DFT results

Formula	Symmetry	System	Theory	Remark	Result	expt.
LaMn3Ga2	P6/mmm	-	PBE	-	calculated k-mesh bandgap (can be wider than the actual bandgap, values under 0.1 eV given as 0) 0.00 eV	-
BiNbO4	I-4m2	P = 10 GPa	r²SCAN	-	V/N 15.1 Å³/atom	BiNbO4 (P-1) at ambient pressure: volume 13.55 Å³/atom (diffraction)
VCo2Pb	Fm-3m	-	PET-OMat-S (machine-learned potential)	-	V/N 14.4 Å³/atom	-
Sb2Te3	R-3m	under biaxial strain of -3% in the (0001) plane	PET-MAD-S 1.6+D3(BJ) (machine-learned potential)	-	minimum optical phonon frequency ω_min at the Γ point (imaginary modes negative) 52.41 cm⁻¹	-
KLaSn2O6	P4/mmm	uniaxial strain ε = +1.5% along [001]	PBE+D3(BJ)	doubtful	harmonic mean of the directional hole effective masses 2.074 m_0	-
hexagonal FeSe	P63/mmc	-	PBEsol	-	V/N 14.8 Å³/atom	volume 17.06 Å³/atom (diffraction)
SnSi7	Cm	-	PET-OMat-S (machine-learned potential)	-	heat of formation 0.09 eV atom⁻¹	-
CO2	P6222	-	WC	doubtful	harmonic mean of the directional hole effective masses 1.711 m_0	-
Sn4S5Se3	Cm	under biaxial strain of -3% in the (001) plane	LDA	doubtful: the gap is so narrow that the bands may be inverted	average electron effective mass 0.35 m_0	-
RbKCuBr4	I-4m2	-	r²SCAN	-	heat of formation -1.30 eV atom⁻¹	-
vacancy-ordered double perovskite Rb2SeBr6	Fm-3m	-	r²SCAN	-	V/N 33.3 Å³/atom	-
InAlO3	R-3c	-	PBE	-	V/N 10.3 Å³/atom	-
Ru2RhNi	P2/m	at 5 GPa	PBE	-	electronic DOS in a window of about ±0.2 eV centered on the Fermi energy 1.285 states/eV per atom; average Fermi velocity 3.662 10⁵ m/s	-
FeAsO4	Cmcm	-	PET-OMat-S (machine-learned potential)	-	minimum optical phonon frequency ω_min at the Γ point (imaginary modes negative) 127.3 cm⁻¹	-
CaBr2	-	atomically thin sheet, constrained to the PbBr2 lattice	PBE	-	E_vac − E_VBM 7.42 eV	-
HfTiSe4	-	sheet	r²SCAN	-	conduction band minimum below the vacuum level 5.39 eV	-
FePt	R-3m	-	PBEsol	-	heat of formation -0.09 eV atom⁻¹	FePt (P4/mmm): formation enthalpy -45.9 kJ/mol (give or take 0.02)
Ag2InGaS4	I-4	under +5.4% shear between [001] and [100]	mBJ	-	harmonic mean of the directional hole effective masses 0.932 m_0	-
Ga2SeS	R3m	-	PET-OMat-S+D3(BJ) (machine-learned potential)	-	minimum optical phonon frequency ω_min at the Γ point (imaginary modes negative) 60.18 cm⁻¹	-
TiSiO4	Cmmm	-	PBE+U	without LO-TO splitting	highest optical phonon frequency at Γ 824 cm⁻¹	-
GaAlP2	R3m	P = 3 GPa	r²SCAN	-	V/N 20.0 Å³/atom	-
Co3Fe	C2/m	-	MACE-MPA-0 (machine-learned potential)	-	bulk modulus K 159 GPa	-
AgIn	P-6m2	under biaxial strain of +3% in the (0001) plane	PBE	-	calculated energy band gap 0.00 eV	-
TiC	P63mc	-	PET-MAD-S 1.6 (machine-learned potential)	doubtful: the cell is unstable against strain in DFT	c11 230.2 GPa; c12 244.5 GPa; c13 53.82 GPa; c33 266.6 GPa; c44 86.85 GPa	-